A15 Ta₃Ge, neutral point defect Cᵢ, periodic cell with 32 atoms by r2SCAN+SOC -> electronic DOS in a window of about ±0.4 eV centered on the Fermi energy 0.640 states/eV per atom
alpha-WSi₂, at a (001) biaxial strain of +1% by PBE -> electronic DOS in a window of about ±0.4 eV centered on the Fermi energy 0.137 states/eV per atom
Ti₂ZrNbSi₄ (space group Pm, monoclinic) by PBE -> electronic DOS in a window of about ±0.4 eV centered on the Fermi energy 0.446 states/eV per atom
Ga₄N₃P (space group P3m1, trigonal), point defect Si_P, 1/4 substitution by PBE (remark: doubtful) -> electronic DOS in a window of about ±0.4 eV centered on the Fermi energy 0.078 states/eV per atom
shandite-type Pb₂Ni₃Se₂, point defect Ga_Pb (8-fold site), 12.5% Ga substitution by LDA (remark: doubtful) -> electronic DOS in a window of about ±0.4 eV centered on the Fermi energy 0.540 states/eV per atom
MnP-type PdGe (space group Pnma), (010) surface, 7.2 Å film by revPBE -> electronic DOS in a window of about ±0.4 eV centered on the Fermi energy 0.417 states/eV per atom
TiZrSi₂ (space group Pmn2₁, orthorhombic), at a (001) biaxial strain of -3%, indices referred to the ordered structure's axes by rSCAN -> electronic DOS in a window of about ±0.4 eV centered on the Fermi energy 0.328 states/eV per atom
Ni₃CoSi₄ (space group Pm, monoclinic) by PBEsol -> electronic DOS in a window of about ±0.4 eV centered on the Fermi energy 0.285 states/eV per atom
RuTiO₄ (space group P4̄2₁m, tetragonal), point defect N_O (next to 1 Ru and 2 Ti), 12.5% N substitution by PBE -> electronic DOS in a window of about ±0.4 eV centered on the Fermi energy 0.531 states/eV per atom
Mo₅W₃N₈ (space group Cm, monoclinic), neutral point defect W_Mo (site 3 of 3), periodic cell with 32 atoms by LDA -> electronic DOS in a window of about ±0.4 eV centered on the Fermi energy 0.380 states/eV per atom
AlGaNAs (space group P3m1, trigonal), neutral point defect V_Al, periodic cell with 36 atoms by PBE -> electronic DOS in a window of about ±0.4 eV centered on the Fermi energy 0.132 states/eV per atom
Mo₃Ti₃C₂N₄ (space group P3m1, trigonal), point defect O_N (site 1 of 4), 8.33% O substitution by LDA -> electronic DOS in a window of about ±0.4 eV centered on the Fermi energy 0.442 states/eV per atom
Pb₂AlCo₂ (space group P3̄m1, trigonal), neutral point defect V_Al, periodic cell with 30 atoms by LDA -> electronic DOS in a window of about ±0.4 eV centered on the Fermi energy 0.977 states/eV per atom, spin polarization near EF -13.22 %
fcc Co by PBE -> electronic DOS in a window of about ±0.4 eV centered on the Fermi energy 1.113 states/eV per atom, spin polarization near EF -61.89 %, largest atomic spin magnetic moment 1.683 μ_B [experiment: Co (cubic close-packed (fcc), nanocrystalline, Fm-3m): ordered moment 1.8 μB (film, 21.6 nm, for Co, 300 K, SQUID magnetometry)]
SnPd₂Li (space group Fm3̄m, cubic), point defect Au_Pd, 1/16 substitution by r²SCAN -> electronic DOS in a window of about ±0.4 eV centered on the Fermi energy 0.369 states/eV per atom
TaMoS₃Se (space group P3m1, trigonal) by PBE+D3(BJ) (remark: doubtful) -> electronic DOS in a window of about ±0.4 eV centered on the Fermi energy 0.351 states/eV per atom